First-principles data

Cd1 Mg1 Se1 Te1 in No. 160
functional: PET-OMat-S+D3(BJ) (machine-learned potential)
formation energy from the elements: -0.7 eV per atom

B1 Li1 N2 Zn1 in No. 119
functional: DFT-r2SCAN
c$_{13}$: 83.91 GPa
c$_{33}$: 236.1 GPa
c$_{44}$: 12.10 GPa
ν$_{H}$: 0.372
longitudinal sound velocity v$_{l}$ (polycrystalline): 6.706 km s⁻¹
shear sound speed (polycrystalline): 3.028 km s⁻¹

15R-ZnS
functional: Stillinger-Weber (force field)
volume per atom: 20 Å³ per atom
measured: volume 19.85 Å³/atom (15-layer polytype, diffraction)

Nb5 Se4 in No. 87
functional: mBEEF
average DOS within approximately ±0.2 eV of the Fermi level: 0.514 states/eV per atom

C12H8AgN5O3 in #5, pressurized to 4 GPa
functional: rVV10
m$_{e}$*: 1.88 m_e

Cs2AgCuTe2 in P-6m2
functional: DFT-PBEsol
volume per atom: 34 Å³ per atom

Ti6Si2BC in C2/m, +1% biaxial strain in the (001) plane
functional: DFT-r2SCAN
a: 10.44 Å
b lattice parameter: 3.254 Å
lattice constant c: 8.296 Å
mass density: 4.314 g/cc
mean nearest-neighbour distance: 2.245 Å
smallest first-neighbour distance of silicon: 2.628 Å

Ga4 N1 P3 in No. 156, at 3 GPa
functional: GFN1-xTB (tight binding)
volume per atom: 20 Å³ per atom

Al1 In4 P4 Sb1 in No. 44, +1.5% biaxial strain in the (001) plane
functional: DFT-r2SCAN
energy at which optical absorption first reaches 10 per micrometre: 2.187 eV
optical reflectivity at a wavelength of 589 nm: 33.42 %
refractive index n (λ = 589 nm): 3.693
refractive index n (λ = 193 nm): 1.245
extinction coefficient at 193 nm: 2.468

Cl6 K1 Na1 Sr2 in No. 146, +1.5% uniaxial strain along [11-20]
functional: DFT-r2SCAN
m$_{e}$*: 0.45 m_e

O2 Pb1 S2 Sr1 Zn2 in No. 156
functional: rev-vdW-DF2
remark: doubtful
hole effective mass m$_{h}$* harmonically averaged over directions: 1.408 m_e

Ag3 Cu4 Sn3 in No. 156, -1.5% biaxial strain in the (0001) plane
functional: SevenNet-l3i5 (machine-learned potential)
volume per atom: 19 Å³ per atom